Calculated properties

compound  symmetry  case  theory  result  measured
ordered WTe₀.₅Se₁.₅  P3m1  -  r2SCAN+rVV10  shear modulus 37 GPa; Young's modulus 89 GPa  -
CsKMg₂F₆  Cmcm  -  r2SCAN+rVV10  density 3.93 g/cm³; energy above competing phases 32 meV/atom; cohesive energy 4.62 eV/atom  -
Sr₃Nb₆F₂₀  P3̄c1  -  r2SCAN meta-GGA  shear modulus 18 GPa; Young's modulus 46 GPa  -
Sc2ZrO4  Cmcm  -  r2SCAN meta-GGA  largest atomic moment 0.05 μB; magnetisation 0.04 T; size of the spin polarisation at Fermi level 71 %  -
AgPt₂Se₄  P2/m  (010) slab  r2SCAN meta-GGA  surface energy 0.61 J/m2  -
LaCoGe  P4/nmm  -  r2SCAN meta-GGA  volume 21.0 Å³/atom  volume 20.60 Å³/atom (diffraction)
Sr₃Sn₅  Cmcm  -  r2SCAN meta-GGA  bulk modulus 36 GPa  -
Zr15N16  Im-3m  dilute O solute  r2SCAN meta-GGA  heat of solution of O on N's site -2.99 eV; heat of solution of O on N's site at saturation 1.22 eV; change of volume by one atom of O on N's site 0.2 Å³  -
BaTi₃Sb₄  Fmmm  -  r2SCAN+rVV10  surface energy of the lowest termination of the easiest face 0.33 J/m²; work function of the lowest termination of the easiest face 2.55 eV  -
ordered Ga₀.₁₂₅Al₀.₈₇₅Sb  P3m1  -  r2SCAN meta-GGA  bulk modulus 55 GPa  -
Ag₄TeO₄(SO₄)  C2/c  -  r2SCAN meta-GGA  energy of formation -0.80 eV/atom  -
Cs₂Cd₆S₇  P4̄2₁m  -  r2SCAN+rVV10  net moment 0.00 μB/atom  -
CaCl₂  Pa3̄  (201) slab  r2SCAN meta-GGA  surface energy 0.35 J/m2  -
β-PbO  -  -  HSE06 hybrid DFT  calculated least direct gap 3.14 eV; calculated band gap with spin-orbit coupling 2.83 eV  band gap 2.7 eV (orthorhombic, indirect); PbO (P4/nmm): smallest direct gap 2.84 eV (300 K, optical absorption)
Ca2Si3O8  P21/c  -  HSEsol  net moment 0.00 μB/atom  -
Zr2GeO6  I41/a  -  r2SCAN meta-GGA  net moment 0.00 μB/atom  -
KLi₅Nb₆O₁₂  P3̄m1  -  r2SCAN meta-GGA  volume 10.0 Å³/atom  -
ZnGa₄SnSi₃O₁₅  P2₁/m  carriers: electrons  HSE06 with spin-orbit coupling where it matters, over all directions  mean electron mass 0.47 m_e  -
ordered Zr₃Ge₀.₅Si₀.₅  Amm2  -  r2SCAN meta-GGA  shear modulus 50 GPa; Young's modulus 131 GPa  -
NiAlP  F4̄3m  -  r2SCAN meta-GGA  net moment 0.00 μB/atom  -
Sc₂Fe₃Co  P6₃/mmc  (0001) slab  r2SCAN meta-GGA  work function 3.01 eV  -
Ca₅Zn₇Mo₆O₃₀  P1  -  r2SCAN meta-GGA  net moment 0.00 μB/atom  -
CsNbSBr₄  C2  -  a fit to the RPA's screening (on r2SCAN's bands)  inverse range of the screening 1.19 Å⁻¹  -
Ni₆ZnGa₅  P3̄m1  -  r2SCAN meta-GGA  density 8.93 g/cm³; energy above competing phases 29 meV/atom; cohesive energy 3.99 eV/atom; states at Fermi level 0.44 per eV per atom  -
Ca₄YO₄N  I4/m  -  HSE06 hybrid DFT  calculated least direct gap 2.94 eV; calculated band gap with spin-orbit coupling 2.94 eV  -
CuMg(OH)₄  P1̄  -  r2SCAN+U+rVV10  energy of formation -1.41 eV/atom  -
NaSr₆O₆(O₂)  P2₁/m  -  GGA-PBEsol  volume 16.1 Å³/atom  -
Cu₂NiSn₃S₈  R3̄m  -  r2SCAN+rVV10  bulk modulus 86 GPa  -
Ca₂Rh₂Al  Immm  -  r2SCAN meta-GGA  shear modulus 34 GPa; Young's modulus 89 GPa  -
HgCdAl₄Te₈  C2  -  r2SCAN+rVV10  energy of formation -0.49 eV/atom  -
MgGe(SO₄)₃  R3c  -  r2SCAN meta-GGA  net moment 0.00 μB/atom  -
BaAs₂N₄  I422  -  HSE06 hybrid DFT  calculated band gap 4.01 eV  -